DFT results

r2SCAN+rVV10 run on K (Im-3m) finished: V/N = 74.6 Å^3/atom; vs experiment: volume = 75.62 Å³/atom (diffraction)